First-principles data

yttrium copper germanide Y2CuGe6 (Amm2) by r²SCAN -> formation energy -0.44 eV per atom
MoTe2 (P31m) by r²SCAN+rVV10 -> formation energy -0.17 eV per atom; vs experiment: MoTe2 (P21/m): formation enthalpy = -84 kJ/mol (powder, 298.15 K, quoted from O'Hare and Hope)
CoNi3Ge3Sb (Pm) by r²SCAN -> formation energy -0.17 eV per atom
vanadium manganese arsenide VMnAs (F-43m) by r²SCAN -> formation energy -0.33 eV per atom
Sr2HoNbO6 (I4/m) by r²SCAN -> formation energy -3.40 eV per atom
sodium zinc titanium oxide Na2ZnTiO4 (P21) by r²SCAN -> formation energy -2.39 eV per atom
lithium yttrium copper telluride LiY2CuTe4 (R3m) by r²SCAN -> formation energy -1.29 eV per atom
potassium sodium carbide KNaC2 (P63/mmc) by r²SCAN -> formation energy 0.14 eV per atom